First-principles data

formula & symmetry & theory & volume [Å³/atom] & experiment \\
\hline
Y3Al3V2O12 & Ia-3d & DFT (r2SCAN) & 11.3 & - \\
MnFe2O5 & Cmcm & r²SCAN+U & 11.0 & - \\
hafnium oxide & Pc & PBE0 & 11.3 & HfO2 (P21/c): volume 11.53 Å³/atom (diffraction) \\
Fe$_4$B$_6$O$_{13}$ & Cc & r²SCAN+U & 11.1 & - \\
La$_{12}$TiV$_{13}$O$_{42}$ & P1 & DFT (r2SCAN) & 12.0 & - \\
Al$_3$BS$_6$ & Pc & DFT (r2SCAN) & 20.2 & - \\
LuBeAsTe & P3m1 & DFT (r2SCAN) & 22.6 & - \\
Tl2Mg3Te4 & Ibam & r²SCAN+rVV10 & 33.3 & - \\